We ran r²SCAN on CdGa4P4S in R3m (under biaxial strain of -0.75% in the (10-10) plane) and found that its atomic volume is 20.9 Å³ per atom. When the barium lead tungsten oxide Ba2PbWO6 in C2/m is calculated with optB88-vdW, the atomic volume is 16.5 Å³ per atom. We ran SevenNet-l3i5 (machine-learned potential) on CeZnCd intermetallic in P6_3/mmc and found that its atomic volume is 22.9 Å³ per atom. When Nb3WMo4 in P4/mmm is calculated with HSE, the atomic volume is 16.2 Å³ per atom. When ordered Ge0.5Sn0.5SSe in Cm is calculated with rVV10, the atomic volume is 23.7 Å³ per atom. We ran rev-vdW-DF2 on the hafnium tin sulfide HfSn2S6 in C2/m and found that its atomic volume is 22.9 Å³ per atom. When RhAs (rhodium monoarsenide) in Pnma (uniaxial strain ε = -1.6% along [001]) is calculated with r²SCAN, the atomic volume is 15.5 Å³ per atom. As measured, unstrained RhAs (Pnma) has a volume of 15.09 Å³/atom (diffraction). We ran AM05 on Ti2MnRh2CuGa2 in P-4m2 and found that its atomic volume is 13.3 Å³ per atom. We ran optPBE-vdW on HfSn2TiS8 in C2/m (+1.2% biaxial strain in the (001) plane) and found that its atomic volume is 23.6 Å³ per atom. We ran GGA-PBEsol on ordered Sr0.5Ca0.5O in P-3m1 (P-3m1 configuration, 38% heteroatomic pairs) and found that its atomic volume is 15.0 Å³ per atom. When ordered AlP0.5As0.5 in P4/mmm is calculated with GFN1-xTB (tight binding), the atomic volume is 16.7 Å³ per atom. When the platinum cobalt silicide Pt2Co3Si4 in P3m1 is calculated with GGA-PBEsol, the atomic volume is 13.5 Å³ per atom. When the magnesium aluminum phosphide MgAl2P2 in P6_3/mmc is calculated with PBEsol+D3, the atomic volume is 19.0 Å³ per atom. We ran WC on half-Heusler zirconium nickel stannide in F-43m and found that its atomic volume is 18.6 Å³ per atom. Experimentally, ZrNiSn (F-43m) has a volume of 18.91 Å³/atom (diffraction). We ran r²SCAN on GaS (gallium monosulfide) in Fm-3m and found that its atomic volume is 17.7 Å³ per atom. Experiment gives GaS (P63/mmc) a volume of 21.57 Å³/atom (diffraction). We ran rev-vdW-DF2 on LiH2I in P2_1/m (under biaxial strain of +1.5% in the (001) plane) and found that its atomic volume is 20.3 Å³ per atom. When MnRh2In in P4/mmm is calculated with r²SCAN, the atomic volume is 15.3 Å³ per atom. When MgCdHg2Se4 in I-42m (+3% biaxial strain in the (110) plane) is calculated with GGA-PBEsol, the atomic volume is 28.9 Å³ per atom. When BaSrMnZn2As2O2 in I4mm is calculated with r²SCAN, the atomic volume is 18.6 Å³ per atom. We ran GGA-PBEsol on the ruthenium cobalt nickel silicide RuCo2Ni2Si10 in R3m and found that its atomic volume is 13.1 Å³ per atom. When Pb2Ge3C in Cm is calculated with r²SCAN, the atomic volume is 24.0 Å³ per atom. When zinc blende gallium mononitride in F-43m (uniaxial strain ε = -0.8% along [110]) is calculated with PET-OMat-S+D3(BJ) (machine-learned potential), the atomic volume is 11.5 Å³ per atom. As measured, unstrained GaN (P63mc) has a volume of 11.52 Å³/atom (diffraction). We ran HSE on Ta5Mn4Ni intermetallic in P4/mmm and found that its atomic volume is 14.2 Å³ per atom. When TaRh2Al5 intermetallic in I4/mmm is calculated with GGA-PBEsol, the atomic volume is 14.6 Å³ per atom.